Calculated properties

rigid-ion Morse (force field) predicts that Mg2SnSiO6 (R3) has an elastic constant C44 of 51.63 GPa, a ν_H of 0.302, a polycrystalline longitudinal sound velocity of 7.478 km/s, a polycrystalline transverse sound velocity of 3.981 km/s and a θ_D from elastic constants of 608.3 K.

Stillinger-Weber (force field) gives CdZn4S5 (R3m) an elastic constant C44 of 24.87 GPa, a ν_H of 0.336, a polycrystalline longitudinal sound velocity of 5.260 km/s, a polycrystalline transverse sound velocity of 2.614 km/s and a θ_D from elastic constants of 318.0 K.

GFN1-xTB (tight binding) predicts that Ge7Sn5 (R3) has an elastic constant C44 of 20.64 GPa, a ν_H of 0.344, an empirical-model Hv of 3.515 GPa, a polycrystalline longitudinal sound velocity of 4.168 km/s, a polycrystalline transverse sound velocity of 2.031 km/s and a θ_D from elastic constants of 226.4 K.

PET-OMAD-S (machine-learned potential) predicts that YSc3Sb4 (R-3m) has an elastic constant C44 of 54.66 GPa, a ν_H of 0.268, a polycrystalline longitudinal sound velocity of 4.459 km/s, a polycrystalline transverse sound velocity of 2.509 km/s and a θ_D from elastic constants of 282.6 K.

MACE-MPA-0 (machine-learned potential) predicts that Au2In2SnSb (P-4m2) has an elastic constant C44 of 3.65 GPa.

DFT-PBE predicts that TaWMo2 (Fm-3m) has an elastic constant C44 of 97.09 GPa, a direction-averaged ω_p of 7.306 eV, a (ρλ)_avg over directions of 7.732 10⁻¹⁶ Ω m², a ν_H of 0.308, a polycrystalline longitudinal sound velocity of 5.385 km/s and a polycrystalline transverse sound velocity of 2.838 km/s.

DFT-PBEsol gives Mg3NH3 (Pm-3m) an elastic constant C44 of 74.52 GPa.

AM05 gives damiaoite (PtIn2) an elastic constant C44 of 33.65 GPa.

PBE+D3(BJ) gives ZrSSe (P-3m1) (with the lattice vectors of SnSSe) (remark: doubtful: differences from other cells or methods may come from unequal k-meshes, smearings or other settings) an elastic constant C44 of 11.45 GPa.

MACE-MPA-0 (machine-learned potential) gives Nb3TaC3Si (P3m1) an elastic constant C44 of 158.9 GPa, a ν_H of 0.292, a polycrystalline longitudinal sound velocity of 7.011 km/s, a polycrystalline transverse sound velocity of 3.800 km/s and a θ_D from elastic constants of 542.7 K.

DFT-PBE predicts that titanium mononitride has an elastic constant C44 of 163.4 GPa, a ν_H of 0.227, a polycrystalline longitudinal sound velocity of 9.946 km/s, a polycrystalline transverse sound velocity of 5.913 km/s and a θ_D from elastic constants of 916.9 K. When it is measured, the C44 is 163 GPa (cubic), the Poisson's ratio is 0.222 (ceramic, hot isostatically pressed at 180 MPa, about 99.3% dense, vibrating discs), the longitudinal speed of sound is 9.4 km/s (Brillouin scattering), the transverse speed of sound is 5.72 km/s (Brillouin scattering) and the Debye temperature is 636 K (B1, calorimetric, computed per mole of metal atoms only, low-temperature specific heat).

PET-OMat-S (machine-learned potential) predicts that Gd2Co2AlAs (P4mm) has an elastic constant C44 of 32.87 GPa.

DFT-PBEsol predicts that Be3ZnSe4 (P-43m) has an elastic constant C44 of 56.69 GPa, a ν_H of 0.253, a polycrystalline longitudinal sound velocity of 5.391 km/s, a polycrystalline transverse sound velocity of 3.101 km/s and a θ_D from elastic constants of 389.9 K.

SevenNet-l3i5 (machine-learned potential) gives TlCu3O2 (R-3m) an elastic constant C44 of 4.95 GPa, a ν_H of 0.429, a polycrystalline longitudinal sound velocity of 2.966 km/s, a polycrystalline transverse sound velocity of 1.045 km/s and a θ_D from elastic constants of 138.9 K.

DFT-r2SCAN predicts that niobium arsenide (I4_1md) has an elastic constant C44 of 90.08 GPa, a ν_H of 0.267, a polycrystalline longitudinal sound velocity of 6.129 km/s, a polycrystalline transverse sound velocity of 3.458 km/s and a θ_D from elastic constants of 440.4 K. Experimentally, NbAs (I41md) has a Debye temperature of 450 K (Weyl semimetal phase, single crystal, calorimetric, thermal relaxation calorimetry).

PET-OMAD-S (machine-learned potential) predicts that KZn4As3 (P4/mmm) has an elastic constant C44 of 10.95 GPa, a ν_H of 0.299, a polycrystalline longitudinal sound velocity of 3.358 km/s, a polycrystalline transverse sound velocity of 1.799 km/s and a θ_D from elastic constants of 216.4 K.

GFN1-xTB (tight binding) gives SiSn (P-3m1) an elastic constant C44 of 10.61 GPa, a ν_H of 0.372, an empirical-model Hv of 2.353 GPa, a polycrystalline longitudinal sound velocity of 4.071 km/s, a polycrystalline transverse sound velocity of 1.836 km/s and a θ_D from elastic constants of 207.1 K.

PET-OMAD-S (machine-learned potential) gives GaBSb2 (P3m1) an elastic constant C44 of 28.22 GPa, a ν_H of 0.276, an empirical-model Hv of 5.426 GPa, a polycrystalline longitudinal sound velocity of 4.428 km/s, a polycrystalline transverse sound velocity of 2.463 km/s and a θ_D from elastic constants of 288.4 K.

DFT-PBE gives zirconium mononitride (P6_3/mmc) an elastic constant C44 of 113.0 GPa.

MACE-MPA-0 (machine-learned potential) gives AlNbC2 (P-6m2) an elastic constant C44 of 62.88 GPa, a ν_H of 0.327, a polycrystalline longitudinal sound velocity of 7.713 km/s, a polycrystalline transverse sound velocity of 3.911 km/s and a θ_D from elastic constants of 560.8 K.

PET-OMat-S (machine-learned potential) gives Nb4VN5 (P-6m2) an elastic constant C44 of 184.5 GPa.

MACE-MPA-0 (machine-learned potential) predicts that AlFeO3 (R3c) (remark: not the ground state) has an elastic constant C44 of 81.20 GPa, a ν_H of 0.296, a polycrystalline longitudinal sound velocity of 8.255 km/s, a polycrystalline transverse sound velocity of 4.447 km/s and a θ_D from elastic constants of 694.0 K.

MACE-MPA-0 (machine-learned potential) predicts that Ga3Al2SbAs4 (R3m) has an elastic constant C44 of 26.11 GPa.

PET-OMat-S (machine-learned potential) predicts that K4PtPdC4 (P-3m1) has an elastic constant C44 of 5.47 GPa.

LAK predicts that molybdenum has an elastic constant C44 of 93.02 GPa, a ν_H of 0.297, a polycrystalline longitudinal sound velocity of 6.349 km/s, a polycrystalline transverse sound velocity of 3.409 km/s and a θ_D from elastic constants of 446.8 K. Experiment gives it a C44 of 111 GPa (single crystal, 298 K), a Poisson's ratio of 0.32 (bcc, 298 K), a longitudinal speed of sound of 6.45 km/s (ultrasonic), a transverse speed of sound of 3.35 km/s (polycrystal, 295 K) and a Debye temperature of 450 K (calorimetric, low-temperature limit).

PET-MAD-S 1.6 (machine-learned potential) predicts that AuAg2CuIn (R3m) has an elastic constant C44 of 30.79 GPa, a ν_H of 0.413, a polycrystalline longitudinal sound velocity of 3.152 km/s, a polycrystalline transverse sound velocity of 1.212 km/s and a θ_D from elastic constants of 157.5 K.

PET-OMat-S (machine-learned potential) gives ScRuFe2O6 (R3) an elastic constant C44 of 74.82 GPa, a ν_H of 0.347, a polycrystalline longitudinal sound velocity of 7.150 km/s, a polycrystalline transverse sound velocity of 3.463 km/s and a θ_D from elastic constants of 520.8 K.

PET-OMat-S+D3(BJ) (machine-learned potential) gives ordered GaTe0.25Se0.75 (P3m1) an elastic constant C44 of 10.59 GPa.

DFT-PBEsol gives ordered Sn0.2Si0.3Ge0.5 (I-4m2) an elastic constant C44 of 51.48 GPa, a ν_H of 0.237, an empirical-model Hv of 6.525 GPa, a polycrystalline longitudinal sound velocity of 5.136 km/s, a polycrystalline transverse sound velocity of 3.014 km/s and a θ_D from elastic constants of 345.3 K.

PET-OMAD-S (machine-learned potential) gives HfWN2 (P-6m2) an elastic constant C44 of 153.5 GPa, a ν_H of 0.301, a polycrystalline longitudinal sound velocity of 5.537 km/s, a polycrystalline transverse sound velocity of 2.952 km/s and a θ_D from elastic constants of 447.0 K.

PET-MAD-S 1.6 (machine-learned potential) predicts that SnGeSi12 (R3m) has an elastic constant C44 of 43.80 GPa, a ν_H of 0.245, an empirical-model Hv of 7.479 GPa, a polycrystalline longitudinal sound velocity of 7.056 km/s, a polycrystalline transverse sound velocity of 4.098 km/s and a θ_D from elastic constants of 488.8 K.

PET-OMat-S (machine-learned potential) predicts that BaZrAl6 (P4/mmm) has an elastic constant C44 of 43.19 GPa.